[DFT-PBEsol] GeTe, (100) film, about 12 Å thick, with Sn for the outermost Ge: calculated band-gap energy = 0.00 eV
[DFT (LDA)] CaMgAuIn in Cmc21, (110) surface, 8.2 Å film: calculated band-gap energy = 0.00 eV
[DFT-HSE06] Sn₂PbMg₂Se₂Te₃ in Immm, No. 71: calculated band-gap energy = 0.74 eV
[r²SCAN+D3(BJ)+SOC] eta-AuSn₄(010) surface in Ccce, No. 68, 17.6 Å film: calculated band-gap energy = 0.00 eV
[PBEsol+DMFT] Rh₂B(001) surface in Pnnm, No. 58, 4.7 Å film: calculated band-gap energy = 0.00 eV
[DFT (LDA)] NbMoN₂(11-20) surface in P6₃/mmc, No. 194, 5.8 Å film: calculated band-gap energy = 0.00 eV
[HSEsol] CsAgBr₂, (100)-oriented slab, about 10 Å thick, with Cu for the outermost Ag: calculated band-gap energy = 3.33 eV
[HSEsol] rock-salt SrSe in Fm-3m: calculated band-gap energy = 2.93 eV; vs experiment: band gap = 3.81 eV (single crystal, optical spectra)
[HSE03] AlSiP₃(001) surface in Pnma, No. 62, 12.1 Å film: calculated band-gap energy = 0.83 eV
[r²SCAN+D3(BJ)-ATM+SOC] LuTeH in P-6m2, (11-20) surface, 7.7 Å film: calculated band-gap energy = 1.72 eV
[DFT-PBEsol] WRh in P4/mmm, (110) surface, 11.6 Å film: calculated band-gap energy = 0.00 eV; vs experiment: bulk WRh (phase not stated): band gap = 0 eV (a metal, no gap)
[DFT-HSE06] BaCuCoF6 in C2, (100) surface, 5.6 Å film: calculated band-gap energy = 2.66 eV